Computed values

Task: estimate the DFT (r2SCAN) result for mixed-valence perovskite CsAuCl<sub>3</sub>.
Answer: formation energy -1.26 eV/atom

Task: estimate the LAK result for GdRu<sub>2</sub> [P6<sub>3</sub>/mmc, #194].
Answer: spin moment of Gd 7.33 μB and spin moment of Ru 1.27 μB

Q: What does SCAN give for dicalcium magnesium disilicate [P-42<sub>1</sub>m, #113]?
A: The theoretical least direct gap is 5.67 eV.

Experiment gives NaBaP3O9 (P212121) a volume of 14.02 Å³/atom (diffraction).
Task: estimate the MS2 result for NaBaP<sub>3</sub>O<sub>9</sub> [P2<sub>1</sub>2<sub>1</sub>2<sub>1</sub>, #19].
Answer: volume 14.1 Å³/atom